DFT results

KC (Immm) | HSE06 hybrid DFT (remark: doubtful: two programs disagree under PBEsol) | cell length a 4.782 Å
NiSr2BaO4 (C2/c) | GGA-PBEsol | cell length a 11.48 Å | cell length b 7.549 Å | lattice constant c 6.709 Å | theoretical density 5.641 g/cm³ | mean nearest-neighbour distance 2.195 Å | lattice parameter β (conventional cell) 118.2 °
TiFe (R-3m) | r2SCAN meta-GGA | cell length a 4.157 Å | lattice constant c 5.090 Å | theoretical density 6.783 g/cm³ | mean nearest-neighbour distance 2.545 Å | mean separation ⟨d⟩ between titanium and its 8 closest neighbors 2.545 Å; vs observed: TiFe (CsCl type, Pm-3m): density = 6.5 g/cm³
MgHf3N4 (Pm-3m) | GGA-PBEsol | cell length a 4.467 Å | theoretical density 11.47 g/cm³ | mean nearest-neighbour distance 2.233 Å
infinite-layer SrCuO2 (P4/mmm) | r2SCAN meta-GGA | cell length a 3.905 Å | lattice constant c 3.450 Å | theoretical density 5.780 g/cm³ | mean nearest-neighbour distance 2.116 Å | shortest bond length from Sr to its first coordination sphere 2.605 Å | longest Sr bond length in the first coordination shell 2.605 Å; vs observed: a = 3.928, c = 3.433 Å; SrCuO2 (Cmcm): density = 5.32 g/cm³ (single crystal, X-ray density)
iron monoboride (Cmcm), biaxially strained by +1.2% in the (001) plane | r2SCAN meta-GGA | cell length a 2.941 Å | cell length b 7.685 Å | lattice constant c 2.901 Å | theoretical density 6.752 g/cm³ | mean nearest-neighbour distance 1.963 Å | shortest bond length from Fe to its first coordination sphere 2.154 Å; vs observed: FeB (Cmcm): a = 2.951, b = 7.564, c = 2.953 Å (powder, X-ray diffraction, on the paper's own axes); unstrained FeB (Pnma): density = 6.75 g/cm³
CaClI (C2/m) | HSE06+D3 | cell length a 14.39 Å | cell length b 4.335 Å | lattice constant c 7.422 Å | theoretical density 3.122 g/cm³ | mean nearest-neighbour distance 2.877 Å | lattice parameter β (conventional cell) 111.5 °
Ga4InP3Sb2 (R3m), biaxially strained by +3% in the (0001) plane | r2SCAN meta-GGA | cell length a 4.239 Å | lattice constant c 49.85 Å | theoretical density 4.688 g/cm³ | mean nearest-neighbour distance 2.494 Å | shortest bond length from Sb to its first coordination sphere 2.617 Å | longest Sb bond length in the first coordination shell 2.657 Å